| crystal | symmetry | system | experiment | theory | remark | result |
|---|---|---|---|---|---|---|
| MoMgO$_4$ | I4$_1$/amd, #141 | - | - | MACE-MPA-0 (machine-learned potential) | without LO-TO splitting | top zone-centre optical mode 916 cm^-1 |
| ScMg$_4$Na | F$\bar{4}$3m, #216 | +1.2% uniaxial deformation along [111] | - | PBE | - | density of electronic states g(E) within roughly 0.2 eV on either side of the Fermi level 0.791 states/eV per atom |
| Y2O3 | Ia-3 | on the lattice of In2O3 | unstrained Y2O3 (Ia-3): band gap = 5.6 eV (approximate value) | PBEsol | - | calculated E$_g$^dir 4.580 eV |
| Zr$_3$HfSe$_8$ | Pmmm, #47 | - | - | PBE | - | volumetric mass density 6.346 g cm⁻³; ⟨d$_{NN}$⟩ 2.790 Å; a 4.938 Å; length of lattice vector b 6.653 Å; cell parameter along the c axis 8.633 Å; avg. NN distance at the Se site (4 neighbors) 2.855 Å |
| Ti$_2$Si$_3$C$_5$ | P3m1, #156 | - | - | PBEsol | - | single-crystal elastic constant C33 358.5 GPa; single-crystal elastic constant C44 55.50 GPa; isotropic Poisson ratio (VRH) 0.302; longitudinal sound speed in the polycrystalline material 9.483 km/s; transverse wave speed c$_T$ in a polycrystalline solid 5.051 km/s; Debye temperature Θ$_D$ from the average sound velocity 748.3 K |
| Hg$_3$Pd$_7$Ba$_2$O$_{14}$ | C2/m, #12 | - | - | WC | - | density of electronic states g(E) within roughly 0.4 eV on either side of the Fermi level 0.187 states/eV per atom |
| Ga5P2As3 | I-4m2 | - | GaAs0.6P0.4 (alloy, F-43m): band gap = 1.91 eV (300 K) | LDA | - | calculated E$_g$^dir 0.996 eV |
| Zn$_4$Ni$_{13}$Dy$_6$ | Im$\bar{3}$m, #229 | - | - | PBE | - | formation energy from the elements -0.5 eV/atom |
| ZnTe | P6422 | +2.25% biaxial strain in the (0001) plane, other dimensions held | unstrained ZnTe (F-43m): band gap = 2.26 eV (bulk) | r2SCAN | - | calculated E$_g$^dir 0.669 eV |
| TaSi$_3$C$_4$ | P3m1, #156 | - | - | PW91 | - | density of electronic states g(E) within roughly 0.4 eV on either side of the Fermi level 0.159 states/eV per atom |
| CdZn2S3 | P3m1 | -3.6% uniaxial strain along [1-100] | - | r2SCAN | - | avg. transverse strain ε$_T$ 1.140 % |
| TaTi$_7$SiC$_3$ | Cm, #8 | [001], [010] shear strain component = +3% | - | PET-OMAD-S (machine-learned potential) | - | strain energy per atom 0.240 meV atom⁻¹; σ$_{shear}$ 0.256 GPa |
| Ni$_2$MnSb | P6$_3$/mmc, #194 | - | - | SevenNet-0 (machine-learned potential) | - | Hill shear modulus 4.92 GPa; VRH-averaged elastic modulus E 14.55 GPa; single-crystal elastic constant C11 149.8 GPa; single-crystal elastic constant C12 147.6 GPa; single-crystal elastic constant C13 95.68 GPa; single-crystal elastic constant C33 125.6 GPa |
| Si2CO6 | C2 | - | - | LDA | - | a 7.472 Å; length of lattice vector b 4.802 Å; cell parameter along the c axis 5.044 Å; volumetric mass density 3.013 g cm⁻³; ⟨d$_{NN}$⟩ 1.479 Å; conventional unit-cell parameter β 91.25 ° |
| HfPtSe4 | P2/m | - | - | HSE06 | - | calculated energy gap 0.5 eV |
| SiO$_2$ | C2, #5 | 2.5 GPa | SiO2 (P42/mnm) at ambient pressure: optical gap = 8.75 eV (single crystal, 290 K, optical absorption threshold) | PBE | - | calculated E$_g$^dir 5.789 eV |